crystal & symmetry & system & functional & remark & ionization energy [eV] & measured \\
\hline
ZrO2 & Pnma & (001) surface, 19.4 Å film & DFT (PBEsol) & - & 6.2 & - \\
GaCoNa2O4(010) slab & C2/m, No. 12 & 7.3 Å film & r2SCAN+rVV10 & - & 3.8 & - \\
wurtzite MgTe & P63mc & (10-10) surface, 16.0 Å film & WC & - & 5.8 & - \\
Ba2OS(11-20) slab & R-3m, No. 166 & 4.1 Å film & optB86b-vdW & - & 4.0 & - \\
InTe & - & Pb_In in a sheet, 5.56% Pb & HSE06 hybrid DFT & - & 4.7 & - \\
HfSiC2(11-20) slab & R3m, No. 160 & 9.8 Å film & DFT (PBEsol) & - & 3.8 & - \\
hexagonal LaCl3(0001) slab & - & 8.8 Å film & DFT (PBE) & - & 7.2 & - \\
Be4CdS3Se2(11-20) slab & R3m, No. 160 & 3.6 Å film & r2SCAN meta-GGA & - & 6.7 & - \\
ordered Cs0.5Na0.5Au(110) slab & P4/mmm, No. 123 & 5.6 Å film & DFT (PBE) & - & 3.2 & - \\
beta-InSe & - & two-dimensional structure, 3 layers & r2SCAN+D3(BJ) & - & 5.8 & - \\
SnPbSTe(11-20) slab & R3m, No. 160 & 4.4 Å film & PBE0@PBE & - & 5.4 & - \\
ordered Ga0.6Al0.4Sb(100) slab & Imm2, No. 44 & 8.7 Å film & DFT (PBEsol) & - & 4.7 & - \\
LaSi2TaO8(100) slab & I-4m2, No. 119 & 6.9 Å film & DFT (PBEsol) & - & 7.3 & - \\
InGa5S6 & - & sheet & DFT-LDA & doubtful & 6.4 & - \\
Sn3Ti2S10 & C2/m, No. 12 & two-dimensional structure, 2 layers & vdW-DF-cx & - & 6.4 & - \\
ordered GaTe0.5Se0.5 & Cm, No. 8 & two-dimensional structure, 1 layer & PBE+D3(BJ) & doubtful & 5.3 & - \\
NiO8ICl & R3, No. 146 & two-dimensional structure, 2 layers & r2SCAN meta-GGA & doubtful & 8.7 & - \\
Sn3SeS5 & R3, No. 146 & two-dimensional structure, 2 layers & HSE06 hybrid DFT & doubtful & 7.3 & - \\
wurtzite ZnSe(10-10) slab & - & 10.3 Å film & DFT (PBEsol) & - & 5.7 & ZnSe (F-43m): ionisation energy = 6.76 eV \\
Bi2Sb2Te5Se & Cm, No. 8 & two-dimensional structure, 2 layers & PBE+D3(BJ) & doubtful & 5.1 & - \\
BiSbI6 & R3, No. 146 & two-dimensional structure, 1 layer & revPBE+D3 & - & 5.9 & - \\
vacancy-ordered double perovskite HfCs2Cl6(110) slab & - & 10.9 Å film & r2SCAN meta-GGA & - & 7.5 & - \\
orthorhombic tridymite (SiO2) & C2221, No. 20 & (110) facet, 8.8 Å film & HSE06@PBE & - & 8.5 & SiO2 (amorphous): ionisation energy = 9.4 eV \\
BiSbSe2Te & R3m, No. 160 & two-dimensional structure, 2 layers & DFT (PBE) & - & 5.3 & - \\
3R-MoS2 & - & two-dimensional structure, 2 layers & DFT-LDA & doubtful & 5.6 & MoS2 (2H monolayer, P63/mmc): ionisation energy = 6.02 eV (monolayer, UPS) \\
w-InN(10-10) slab & - & 6.1 Å film & r2SCAN+rVV10 & - & 5.3 & - \\
BiSbTe3 & - & two-dimensional structure & r2SCAN meta-GGA & - & 5.4 & - \\
ordered Mg0.25Zn0.75O(11-20) slab & R3m, No. 160 & 6.5 Å film & DFT-LDA & - & 6.1 & - \\
Hf2MgO5(001) slab & Cmcm, No. 63 & 5.2 Å film & HSE06@PBE & - & 6.7 & - \\
zincblende CdS(110) slab & F-43m, No. 216 & 10.4 Å film & DFT (PBEsol) & - & 5.9 & CdS (phase not stated): ionisation energy = 6.7 eV (single crystal, (110) face, 1x1 surface) \\
Pb3SnO4 & I4mm, No. 107 & two-dimensional structure, 2 layers & rVV10 & doubtful & 3.8 & - \\
α-Ga2O3 & R-3c & (0001) surface, 4.5 Å film & PBE0@PBE & - & 7.8 & - \\